First-principles data

## NiAs-type MgTe in P63/mmc
r2SCAN0 results
calculated direct gap E_g,dir: 3.840 eV
experimental value: MgTe (F-43m): band gap 3.5 eV (quoted in the Experimental column of Table 1)